S2Zr (R-3m) by r2SCAN+rVV10 (remark: without LO-TO splitting) -> ω_max(Γ) 325 cm^-1; vs measured: S2Zr (1T trigonal (phase I), P-3m1): highest zone-centre phonon = 332.7 cm⁻¹ (powder, Raman scattering)
Li2TeO3 (C2/c) by r2SCAN+rVV10 (remark: without LO-TO splitting) -> ω_max(Γ) 802 cm^-1
CaPS4 (P-1) by r2SCAN+rVV10 (remark: without LO-TO splitting) -> ω_max(Γ) 626 cm^-1
BaSrTe2 (P4/mmm) by r2SCAN+rVV10 (remark: without LO-TO splitting) -> ω_max(Γ) 123 cm^-1
ScSe3 (Cmcm) by r2SCAN+rVV10 (remark: without LO-TO splitting) -> ω_max(Γ) 230 cm^-1
La2O5Se2Zr2 (I4/mmm) by DFT (r2SCAN) (remark: without LO-TO splitting) -> ω_max(Γ) 828 cm^-1
MgZn7O8 (P3m1) by DFT (r2SCAN) (remark: without LO-TO splitting) -> ω_max(Γ) 557 cm^-1
H3NaO6Se2 (P21/c) by DFT (r2SCAN) (remark: has imaginary modes; without LO-TO splitting) -> ω_max(Γ) 2759 cm^-1
CrF6Sr (R-3) by r2SCAN+U (remark: has imaginary modes; without LO-TO splitting) -> ω_max(Γ) 617 cm^-1
MgO4S (Cmcm) by DFT (r2SCAN) (remark: without LO-TO splitting) -> ω_max(Γ) 1276 cm^-1; vs measured: MgO4S (Pnma): highest zone-centre phonon = 1256 cm⁻¹ (powder, Raman spectroscopy)
LiRbSe (P4/nmm) by r2SCAN+rVV10 (remark: without LO-TO splitting) -> ω_max(Γ) 362 cm^-1
AsAuF6 (Ia-3) by DFT (r2SCAN) (remark: has imaginary modes; without LO-TO splitting) -> ω_max(Γ) 663 cm^-1
Ba2Lu2O5 (P4/mmm) by DFT (r2SCAN) (remark: has imaginary modes; without LO-TO splitting) -> ω_max(Γ) 724 cm^-1
GeNb3S6 (P63/mcm) by DFT (r2SCAN) (remark: without LO-TO splitting) -> ω_max(Γ) 395 cm^-1
AlCs3O3 (P21/c) by DFT (r2SCAN) (remark: without LO-TO splitting) -> ω_max(Γ) 750 cm^-1
BaZn2(AsO4)2 (R-3) by DFT (r2SCAN) (remark: without LO-TO splitting) -> ω_max(Γ) 904 cm^-1
Cs5TlCl6 (C2/m) by r2SCAN+rVV10 (remark: without LO-TO splitting) -> ω_max(Γ) 144 cm^-1
AgLaSe2SrTe (Cmcm) by r2SCAN+rVV10 (remark: without LO-TO splitting) -> ω_max(Γ) 174 cm^-1
IKO6Pt (P312) by DFT (r2SCAN) (remark: without LO-TO splitting) -> ω_max(Γ) 669 cm^-1
B5BaKO9 (P21/c) by DFT (r2SCAN) (remark: without LO-TO splitting) -> ω_max(Γ) 1490 cm^-1
CaSeO4·2H2O (C2/c) by r2SCAN+rVV10 (remark: without LO-TO splitting) -> ω_max(Γ) 3575 cm^-1
Sr(ClO3)2 (Fdd2) by DFT (r2SCAN) (remark: has imaginary modes; without LO-TO splitting) -> ω_max(Γ) 1033 cm^-1
InO6SbZn2 (R3) by DFT (r2SCAN) (remark: without LO-TO splitting) -> ω_max(Γ) 701 cm^-1
Lu2O12S3 (R-3c) by DFT (r2SCAN) (remark: without LO-TO splitting) -> ω_max(Γ) 1272 cm^-1